Ga2In2BAs5 (I-4m2, No. 119), (100) slab, thickness t = 4.0 Å
functional: HSE
calculated electronic band gap: 1.25 eV

Ni8Te (I4/mmm, No. 139), (001) slab, thickness t = 5.4 Å
functional: PBEsol+DMFT
largest long-lived d-shell local moment in the paramagnetic state: 0.539 Bohr magnetons
largest unscreened (instantaneous) d-shell local moment: 1.028 Bohr magnetons
quasi-particle mass in units of the bare band mass: 3.149

Ba3Ca (P4/mmm), (110) surface, 13.5 Å film
functional: optB88-vdW
workfunction: 2.67 eV

Mo3TaS4Te4 (Pm, No. 6), neutral Mo_Te (site 2 of 4), 24-atom cell, chemical potentials of the pure elements
functional: r²SCAN+rVV10
ΔEf: 3.65 eV

Ba5Sr2 (R-3m)
functional: GGA-PBEsol
electronic density of states near the Fermi level (within about 0.2 eV): 1.288 states/eV per atom
arithmetic mean of the Voigt and Reuss shear moduli: 6.41 GPa
Hill Young's modulus EH: 15.88 GPa
C11: 22.93 GPa
C12: 5.15 GPa
C13: 2.19 GPa

HfSe5 (Cmcm)
functional: BEEF-vdW
formation energy from the elements: -0.65 eV/atom

BiPt9Hf2 (P4/mmm, No. 123), neutral Pt_Hf, 24-atom cell, chemical potentials of the pure elements
functional: HSE
remark: doubtful: it includes the strain energy of another functional's geometry
ΔEf: 4.84 eV

Ga2AlP3 (C2)
functional: r²SCAN
shortest interatomic distance: 2.362 Å

RbFr4Br5 (Immm, No. 71), (001) slab, thickness t = 12.8 Å
functional: r²SCAN+rVV10
ionization potential: 5.66 eV

BaYB12 (P4/mmm), Ga substituting for B (site 1 of 3), 1 in 24
functional: HSE
electronic density of states near the Fermi level (within about 0.4 eV): 0.066 states/eV per atom

Ca4BaTe2Se3 (Cm, No. 8)
functional: r²SCAN
reciprocal of the direction-averaged inverse hole effective mass: 0.454 m₀
ΔE_mix vs. C2/m BaCa4Te5 and C2/m BaCa4Se5: 22.91 meV per atom

Hf2ZrNbS8 (Pm), sheet, 2 layers
functional: r²SCAN+rVV10+SOC
cleaving energy: 0.34 J/m²

Ag4Sr (I4/mmm, No. 139), (100) slab, thickness t = 4.3 Å
functional: HSE
ionization potential: 3.87 eV

SnHfS3Se (Imm2, No. 44), (110) slab, thickness t = 15.6 Å
functional: r²SCAN+SOC
remark: doubtful: it includes the strain energy of another functional's geometry
surface energy per unit area: 0.40 J/m²

Zn2Cd3SeTe4 (Imm2, No. 44)
functional: Stillinger-Weber (force field)
lowest optical phonon frequency at Γ (imaginary shown as negative): 41.57 cm⁻¹

C14 Cr2Ti, Pd_Cr (6-fold site), 1 in every 24 substituted
functional: r²SCAN+rVV10
substitution energy E_sub: -0.34 eV

SnHgS (P21/m, No. 11), (010) slab, thickness t = 9.9 Å
functional: PBEsol+D3(BJ)
electron affinity χ: 4.04 eV

PtNi6Zn2 (C2/m), (100) surface, 3.8 Å film
functional: HISS
electronic density of states near the Fermi level (within about 0.2 eV): 0.191 states/eV per atom
spin polarization P close to the Fermi level: 2.83 %
maximum local spin moment: 1.020 Bohr magnetons

PdIn2 (Fddd)
functional: BEEF-vdW
electronic density of states near the Fermi level (within about 0.4 eV): 0.362 states/eV per atom

strontium zinc oxide (P3121, No. 152), neutral v_O, 36-site supercell
functional: HSE
calculated largest energy gap near the Fermi level: 2.798 eV
calculated HOMO-LUMO gap: 2.798 eV
experimental value: SrZnO2 (Pnma): band gap = 3.95 eV (nanostructure, optical absorption edge)

NbMo6 (R-3), (10-10) surface, 10.2 Å film
functional: HSE12s
calculated electronic band gap: 0.00 eV

Zn2Hg3SeTe4 (Imm2, No. 44), neutral v_Hg (site 2 of 3), 30-atom cell, chemical potentials of the pure elements
functional: r²SCAN
ΔEf: 1.71 eV

Pt3Ti2 (Cmcm, No. 63)
functional: r²SCAN
lattice constant a: 14.18 Å
length of lattice vector b: 4.751 Å
length of lattice vector c: 4.628 Å
density ρ: 14.51 g cm⁻³
mean nearest-neighbour distance: 2.638 Å
shortest interatomic distance: 2.616 Å

palladium silicide (P31m, No. 157), Co_Pd (4-fold site), 1 in every 18 substituted
functional: PET-OMat-S (machine-learned potential)
substitution energy E_sub: 0.54 eV